| Formula | Symmetry | System | Method | Mean atomic volume [Å3/atom] | expt. |
|---|---|---|---|---|---|
| Bi2FeGaO6 | R3, #146 | - | r2SCAN+U | 12 | - |
| GeRb2S3 | C2/m, #12 | - | HSE06+D3 | 29 | volume = 30.40 Å³/atom (296 K, diffraction) |
| Au6MgSc5 | Immm, #71 | - | r2SCAN+rVV10 | 19 | - |
| Pd5GeSb | P63 | - | r2SCAN+rVV10 | 16 | - |
| O4Sc4Se3 | Amm2, #38 | - | r2SCAN+rVV10 | 15 | - |
| Ba2PbB6O12 | R-3 | - | r2SCAN meta-GGA | 13 | - |
| CuSb3Sn2 | P-3m1, #164 | - | r2SCAN+rVV10 | 25 | - |
| HfZn | Pm-3m, #221 | - | r2SCAN meta-GGA | 18 | - |
| Ru3IrO8 | Immm | - | r2SCAN meta-GGA | 10 | - |
| ordered Zr0.125Ti0.875O2 | P1, #1 | - | r2SCANh | 11 | - |
| Ag3Mg4Sn | R-3m, #166 | - | r2SCAN meta-GGA | 19 | - |
| Al4C6Hf3 | R-3m, #166 | - | r2SCAN meta-GGA | 12 | - |
| Ag2CdGeS4 | I-4, #82 | - | r2SCAN+rVV10 | 23 | - |
| Ba5(BO3)3Cl | C2221 | - | r2SCAN meta-GGA | 17 | - |
| Br2CZr2 MXene | - | - | r2SCAN meta-GGA | 21 | - |
| Cs2NiSe4Ta | C2/c, #15 | - | r2SCAN+rVV10 | 33 | - |
| hexagonal GST-147 | - | - | vdW-DF3-opt2 | 31 | - |
| defect chalcopyrite cadmium gallium selenide | - | - | r2SCAN+rVV10 | 26 | volume = 25.28 Å³/atom (diffraction) |
| GaSc5Te4 | Cmcm, #63 | - | r2SCAN+rVV10 | 25 | - |
| Ba15O48PbTi12Zr4 | Cm, #8 | treated as non-magnetic | HSE06 hybrid DFT | 13 | - |
| LiO2Sm | P2_1/c, #14 | - | r2SCAN meta-GGA | 12 | - |
| Hg2S4Si | I-4, #82 | - | r2SCAN+rVV10 | 23 | - |
| Hg3OCl4 | P213 | - | r2SCAN+rVV10 | 24 | volume = 24.81 Å³/atom (diffraction) |
| CaMgS2 | R-3m | - | HSE06 hybrid DFT | 20 | - |
| BiGePr | Cmcm, #63 | - | r2SCAN+rVV10 | 27 | - |
| La5Bi2Sb2 | C2/m | - | r2SCAN+rVV10 | 38 | - |
| F6PdZn | R-3, #148 | - | r2SCAN meta-GGA | 12 | volume = 12.10 Å³/atom (diffraction) |
| Cu4Ge4ScY2 | Immm, #71 | - | r2SCAN meta-GGA | 17 | - |
| telluronevskite (Bi3Se2Te) | - | - | HSE06 hybrid DFT | 33 | - |
| O6SnTi2 | P4_2/mnm, #136 | - | r2SCAN+rVV10 | 11 | - |
| LSO (Lu2SiO5) | C2/c, #15 | - | HSE06 hybrid DFT | 14 | Lu2SiO5 (P21/c): volume = 12.04 Å³/atom (diffraction) |
| IrLi3 | Fm-3m, #225 | - | r2SCAN meta-GGA | 13 | - |